DFT results

PET-OMat-S (machine-learned potential) gives Mo$_2$GaC (space group #160) a volume of 13.4 Å³/atom.
vdW-DF2 gives ordered Mg$_{0.5}$Cd$_{0.5}$Al$_2$O$_4$ (space group #216) a volume of 11.0 Å³/atom.
OFR2 gives HgTl$_2$SnI$_4$ (space group #12) a volume of 37.5 Å³/atom.
In the lab, Mg2SiO4 (Pnma) shows a volume of 10.37 Å³/atom (295 K, diffraction). GGA-PBEsol predicts that Mg2SiO4 (space group I-42d) has a volume of 11.0 Å³/atom.
SG4 predicts that Pb3CdS2Se2 (space group R3m) has a volume of 25.3 Å³/atom.
r2SCAN+rVV10 gives WRe$_2$O$_8$ (space group #164) a volume of 15.0 Å³/atom.
r²SCAN gives BaSnTe$_2$ (space group #166) a volume of 38.3 Å³/atom.
MS-B86bl predicts that Zr$_4$GaSnC$_2$ (space group #187) has a volume of 17.5 Å³/atom.
optB88-vdW gives CdInGaSe$_2$Te$_2$ (space group #5) a volume of 31.6 Å³/atom.
HSE gives ScTaO4 (space group Cmc21) a volume of 12.7 Å³/atom.
AM05 predicts that BaCu2HfS4 (space group I222) has a volume of 23.0 Å³/atom.
Experiment gives BaRuO3 (R-3m) a volume of 13.78 Å³/atom (diffraction). GGA-PBEsol predicts that cubic perovskite barium ruthenate has a volume of 12.5 Å³/atom.
r²SCAN gives MgCd$_5$S$_6$ (space group #8) (-3.6% (010) biaxial strain) a volume of 24.0 Å³/atom.
HSE gives Ti$_3$TaO (space group #221) a volume of 14.3 Å³/atom.
SevenNet-0 (machine-learned potential) gives Ti$_3$Si (space group #223) a volume of 15.5 Å³/atom.
When ScPO4 (I41/amd) is measured, the volume is 10.43 Å³/atom (diffraction). r²SCAN predicts that scandium phosphate (space group #14) has a volume of 9.2 Å³/atom.